Simulation summary

Compound; Symmetry; System; experiment; Theory; Remark; Result
LaZn₂P₂; #139; -; -; PET-OMat-S (machine-learned potential); -; lowest Γ-point phonon frequency excluding acoustic modes (imaginary reported as negative) 87.29 cm^-1
LaAgTe; #129; -; -; PBEsol+D3(BJ); -; N(E) within ~0.2 eV of E_F 0.255 states/eV per atom
LaRh₂NiB; #123; -; -; HISS; -; "N(E) within ~0.4 eV of E_F 0.160 states/eV per atom; highest zone-center phonon frequency of the computed cell 602.6 cm^-1"
GaInS₃; #36; -; GaInS3 (P61): band gap = 2.73 eV (imaging spectroscopic ellipsometry); HSE06+D3(BJ); -; calculated band gap E_g 2.85 eV
alpha-molybdenum(IV) telluride; -; ε_biax = +2% in the (0001) plane, all other strains zero; -; r2SCAN+rVV10; -; "avg. NN distance r_NN 2.740 Å; distance from molybdenum to the closest atom in its first coordination shell 2.740 Å; d_max from Mo to its first coordination shell 2.740 Å"
GaAlNP; #26; P = 3 GPa; -; PBEsol; -; average volume per atom 14.7 Å³/atom
Hf₃Bi; #223; -; -; PET-OMAD-S (machine-learned potential); -; B_0 108 GPa
zinc-blende ZnSe; F-43m; +3% uniaxial strain along [001], other dimensions held; -; SOGGA; -; "strain energy 5.087 meV per atom; uniaxial stress σ (positive in tension) 2.614 GPa"
VMoS2Se2; P-6m2; -; -; rVV10; without LO-TO splitting; highest phonon wavenumber at q = 0 (without LO–TO splitting) 382 cm^-1
Al2Se2Te; I41md; -4.5% uniaxial strain along [100], other dimensions held; -; PET-OMAD-S (machine-learned potential); -; "strain energy 10.27 meV per atom; uniaxial stress σ (positive in tension) -2.725 GPa"
CaCu₂AlS₄; #121; -; -; HSEsol+SOC; -; calculated band gap E_g 0.00 eV
Ba₂Cu₂HfSe₃S₂; #12; -; -; SOGGA; -; average volume per atom 22.5 Å³/atom
SrAl₂C₂; #164; (0001) plane strained biaxially by +1%; -; r²SCAN; -; average volume per atom 14.4 Å³/atom
chalcopyrite cadmium tin diarsenide; #122; +2% uniaxial strain parallel to [110]; -; HISS; -; average volume per atom 28.0 Å³/atom
Ga₃AlBP₅; #160; -2.25% uniaxial strain parallel to [112̄0]; -; PBEsol; without LO-TO splitting; highest phonon wavenumber at q = 0 (without LO–TO splitting) 704 cm^-1
HfVN₂; #141; -; -; SevenNet-0 (machine-learned potential); not the ground state; average volume per atom 10.5 Å³/atom
YAu2Ge2; I4/mmm; at 9 GPa; -; r²SCAN; -; relative change in volume ΔV/V_0 -6.960 %
ordered GaP₀.₈Sb₀.₂; #8; -; -; PBEsol+D3(BJ); doubtful: it includes the strain energy of another functional's geometry; ΔE_f -0.27 eV per atom
InAl₂PAs₂; #119; -; -; DSH; -; calculated minimum direct band gap 2.100 eV
NiAs-type PtSn; -; ε_biax = +1.5% in the (0001) plane, all other strains zero; -; PET-OMat-S (machine-learned potential); without LO-TO splitting; highest phonon wavenumber at q = 0 (without LO–TO splitting) 175 cm^-1
ordered Cd₀.₅Mg₀.₅S₀.₇₅Se₀.₂₅; #25; P = 2 GPa; -; r²SCAN; without LO-TO splitting; highest phonon wavenumber at q = 0 (without LO–TO splitting) 384 cm^-1
MoSTe; R3m; -; -; LDA (VWN); -; calculated minimum direct band gap 1.423 eV
BeAg₂TiS₄; #121; -3% uniaxial strain parallel to [100]; -; PBEsol; -; lowest Γ-point phonon frequency excluding acoustic modes (imaginary reported as negative) 43.25 cm^-1
BeHgMgTe₃; #44; -; -; MACE-MPA-0 (machine-learned potential); -; lowest Γ-point phonon frequency excluding acoustic modes (imaginary reported as negative) 29.28 cm^-1